Simulation summary

SnSrF6 (space group P312, #149) was studied in WC (remark: without LO-TO splitting), where its highest zone-center phonon equals 548 cm⁻¹.
Zr2Zn (space group P63/mmc) was studied in r2SCAN, where its formation energy equals -0.1 eV per atom.
Within HSE06, VZrCSi (space group P-3m1, #164) (remark: doubtful: it includes the strain energy of another functional's geometry) is found to have a formation energy of -0.7 eV per atom.
Within PBEsol, Bi2Cu2Ba (space group P4/nmm, #129) is found to have a formation energy of -0.3 eV per atom.
Au3AgLi4Se4 (space group C2/m, #12) was studied in PBEsol, where its formation energy equals -0.6 eV per atom.
Within evGW0@r2SCAN, LaSeCl (space group Pnma, #62) is found to have a calculated band gap of 2.9 eV.
Within PBEsol, AgAlS2 (space group P42/m) is found to have a volume of 26 Å³ per atom. In the lab, AgAlS2 (P3m1) shows a volume of 18.14 Å³/atom (diffraction).
Ta3Ti2 (space group C2/m, #12) was studied in SevenNet-0 (machine-learned potential), where its bulk modulus equals 154 GPa.
tetragonal barium peroxide (-4.5% biaxial strain parallel to (110)) was studied in PBEsol, where its energy relative to the unstrained cell equals 43.55 meV/atom and its mean in-plane stress, positive in tension equals -10.64 GPa.
Rb2ZrCl6 (rubidium hexachlorozirconate) (space group R-3, #148) (+1.2% biaxial strain parallel to (11-20)) was studied in PET-MAD-S 1.6+D3(BJ) (machine-learned potential), where its volume equals 29 Å³ per atom. Experiment gives unstrained Rb2ZrCl6 (Fm-3m) a volume of 29.29 Å³/atom (diffraction).
Al5C3N (space group P63mc, #186) (under biaxial strain of +3% in the (10-10) plane, other dimensions fixed) was studied in r2SCAN+D3(BJ)-ATM, where its mean electronic relative permittivity equals 6.697 and its long-wavelength refractive index (mean over directions) equals 2.588.
InAu (space group P4/nmm, #129) was studied in r2SCAN, where its density of states within about 0.4 eV of the Fermi level equals 0.283 states/eV per atom.
Within HSE06, B1 indium nitride (-0.8% biaxial strain parallel to (110)) is found to have a lowest optical phonon at the zone centre (negative if imaginary) of 282.3 cm⁻¹.
ZnRh2Pd (space group I-4m2, #119) was studied in PBEsol, where its Poisson's ratio (Hill average) equals 0.327, its longitudinal speed of sound in a polycrystal equals 5.441 km/s, its transverse speed of sound in a polycrystal equals 2.758 km/s and its elastic Debye temperature equals 385.2 K.
Within r2SCAN+SOC, ZnFe2CrN (space group P4/mmm, #123) is found to have a density of states within about 0.2 eV of the Fermi level of 0.770 states/eV per atom, a largest spin moment on one atom of 2.316 μB and a largest orbital moment on one atom, in size of 0.052 μB.
Within r2SCAN, MgCaBa2N8 (space group C2, #5) is found to have a density of 3.914 g/cm³, a mean distance to the nearest neighbour of 1.623 Å, a lattice constant a of 13.75 Å, a lattice constant b of 4.435 Å, a lattice constant c of 6.594 Å and a β of the conventional cell of 107.8 °.
BaCsAs (space group P4/nmm, #129) (constrained to the CsBaP lattice) was studied in HSE06, where its calculated band gap equals 1.4 eV.
Within LDA (VWN), Y3AsTe2 (space group P-3m1) (+1.5% biaxial strain in the (0001) plane) is found to have a density of states within about 0.2 eV of the Fermi level of 0.484 states/eV per atom.
Within SCAN+rVV10, WO3 (tungsten trioxide) (space group P-421m, #113) is found to have a calculated band gap of 1.6 eV. In experiments on WO3 (P21/c), the band gap is 2.8 eV (n-type).
Within HSE06, LiBiF6 (space group P312) is found to have a lowest optical phonon at the zone centre (negative if imaginary) of 109.5 cm⁻¹.
InTiSeS (space group R3m, #160) (constrained to the ZrInSeS lattice) was studied in HSE06, where its density of states within about 0.2 eV of the Fermi level equals 0.612 states/eV per atom and its mean Fermi velocity equals 3.644 10⁵ m/s.
RuRh3Al4 (space group P4/mmm) was studied in HSE06, where its volume equals 13 Å³ per atom.
Within r2SCAN+D3(BJ), cinnabar (mercury sulfide) (uniaxial [0001] strain of +1.5%) is found to have a volume of 24 Å³ per atom. In the lab, unstrained HgS (P3221) shows a volume of 23.55 Å³/atom (diffraction).
Within vdW-DF-cx, NaRbSe (space group P4/nmm) is found to have a formation energy of -1.0 eV per atom.
Within r2SCAN, LuIn6GaN8 (space group P3m1) is found to have a formation energy of -0.3 eV per atom.
Within r2SCAN, CdSiN2 (space group I-42d, #122) is found to have a lattice constant a of 4.812 Å, a lattice constant c of 8.165 Å, a density of 5.920 g/cm³ and a mean distance to the nearest neighbour of 1.882 Å.
Ga2Au2P2SbAs (space group P2, #3) was studied in PET-OMAD-S (machine-learned potential) (remark: without LO-TO splitting), where its highest zone-center phonon equals 370 cm⁻¹.
AlNaSe2 (space group C2/c, #15) (-1.6% biaxial strain parallel to (001)) was studied in HSE06, where its calculated band gap equals 3.6 eV.
Within PBEsol, ordered Mg0.5Cd0.5Te (space group R3m, #160) (remark: without LO-TO splitting) is found to have a highest zone-center phonon of 249 cm⁻¹.
Within GFN1-xTB (tight binding), ordered AlP0.5As0.5 (space group P-4m2, #115) (uniaxial [001] strain of +2.4%) is found to have a volume of 22 Å³ per atom.
Within PET-OMat-S (machine-learned potential), AuCuY10 (space group I4/mmm, #139) is found to have a formation energy of -0.2 eV per atom.
Bi2SnPbK2 (space group P3m1, #156) was studied in PBEsol+D3(BJ), where its formation energy equals -0.3 eV per atom.